Formula; Symmetry; Case; Method; Remark; Result; measured
AlIn2GaO6; R3; -; DFT-PBEsol; -; mean electron mass 0.23 m_e; -
(110)-oriented NiCuAl2 surface; #123; 6.2 Å thick film; DFT (LDA); -; surface energy 1.60 J/m2; -
SrCdSnH2; P3m1; (11-20) surface, 9.5 Å film; DFT (r2SCAN); -; surface energy 0.54 J/m2; -
zinc-blende ZnS; -; point defect O_i[0], calculated in a cell of 32 atoms; DFT-PBEsol; -; largest shift of a host atom 0.477 Å; -
AgCu; -; (001) film, about 9 Å thick, with In for the outermost Ag; DFT-PBEsol; -; work function 4.27 eV; -
gamma-TiCu; P4/nmm; -; DFT (LDA); -; "density of states within about 0.2 eV of the Fermi level 0.620 states/eV per atom; mean Fermi velocity 3.839 10⁵ m/s"; -
WMoSe4; C2/m; sheet, 2 layers; PBE+D3(BJ); -; ionization energy 5.00 eV; -
GeSi2N4; #9; point defect V_Si[0] (site 2 of 2), calculated in a cell of 28 atoms; DFT-PBEsol; -; "net spin moment of the cell 4 μB; largest spin moment on one atom 0.435 μB"; -
α-quartz SiO2; #154; point defect N_O, 1 of 18 replaced; DFT (r2SCAN); -; net spin moment of the cell 1 μB; -
(001)-oriented NiSi surface; #59; 18.7 Å thick film; DFT-PBEsol; -; calculated band gap 0.00 eV; bulk NiSi (Pnma): band gap 0 eV (metallic, no gap)
MoSeTe; #6; 2D form, 1-layer; PBE+D3(BJ); doubtful; ionization energy 4.82 eV; -
W2C; P-31m; P substituting for C (site 2 of 2), 1 in 9; rSCAN; doubtful: it includes the strain energy of another functional's geometry; substitution energy 2.22 eV; -
(010)-oriented W3GeSi5 surface; #42; 20.5 Å thick film; optB86b-vdW; -; density of states within about 0.2 eV of the Fermi level 0.373 states/eV per atom; -
NiPd3Pt2Si3; #38; -; SevenNet-l3i5 (machine-learned potential); -; bulk modulus 191 GPa; -
Ga3PAs2; Imm2; (010) surface, 5.9 Å film; DFT-PBEsol; -; "mean distance to the nearest neighbour 2.392 Å; distance between the film's outermost nuclei 4.439 Å; shortest distance between two atoms 2.366 Å"; -
MgZn2S3; #160; point defect In_Zn (site 3 of 4), 1 of 16 replaced; MACE-MPA-0 (machine-learned potential); -; substitution energy 0.61 eV; -
Ni3Al4; C2/m; (001) surface, 6.2 Å film; DFT (r2SCAN); -; work function 4.67 eV; -
TaSnSe4; #10; 2D form, 1-layer; PBE+D3(BJ); -; cleavage energy 0.44 J/m2; -
löllingite (FeAs2); -; point defect Co_Fe, 1 of 8 replaced; DFT-PBEsol; -; "net spin moment of the cell 0.969 μB; largest spin moment on one atom 0.436 μB"; -
rock-salt YS; #225; point defect V_Y[0], 32-atom supercell, Y-rich conditions; DFT-PBE; -; defect formation energy 1.08 eV; -
(10-10)-oriented wurtzite AlN surface; #186; 8.1 Å thick film; DFT (LDA); -; ionization energy 5.95 eV; AlN (P63mc): ionisation energy 9.5 eV (air-exposed epitaxial film, unchanged after sputter and anneal, synchrotron ARUPS)
(100)-oriented monoclinic AlNbO4 surface; #12; 5.8 Å thick film; DFT-PBEsol; -; surface energy 0.68 J/m2; -
Ti2SiGe; Pmn21; (100) surface, 9.2 Å film; MACE-MPA-0 (machine-learned potential); -; surface energy 1.73 J/m2; -
ZrTiN2Cl2; #10; 2D form, 1-layer; PBE+D3(BJ); -; cleavage energy 0.30 J/m2; -
PdAs2; #139; 2D form, 5-layer slab; PBE+D3(BJ); -; "mean distance to the nearest neighbour 2.704 Å; height between the outermost atoms 26.64 Å; mean spacing of the layers 5.800 Å"; -
SnCSi6; #160; point defect Sb_C, 1 of 4 replaced; DFT-PBE; -; "lattice constant a 7.687 Å; lattice constant c 9.401 Å; mean distance from the doped site to its 4 nearest neighbours 2.729 Å; change in volume per atom 5.146 %"; -
Li2MnN2; #164; point defect V_Mn[0], calculated in a cell of 45 atoms; DFT (r2SCAN); -; "mean outward shift of the defect site's first shell of neighbours 0.154 Å; largest shift of a host atom 0.254 Å"; -
MoSSe; -; sheet; GLLB-SC; -; mean electron mass 0.47 m_e; -
CoTi; Pm-3m; (110) surface, 16.6 Å film; DFT-PBEsol; -; surface energy 1.98 J/m2; -
rhombohedral graphite (C); R-3m; sheet, 2 layers; DFT (r2SCAN); doubtful; work function 4.34 eV; C (graphene, P63/mmc): work function 4.39 eV (monolayer, threshold X-PEEM)
(11-20)-oriented WSiC2 surface; #186; 4.7 Å thick film; DFT-PBEsol; doubtful: it includes the strain energy of another functional's geometry; surface energy 2.29 J/m2; -
ordered AlAs0.125P0.875; #156; -; PBE+D3(BJ); -; mean electron mass 0.32 m_e; -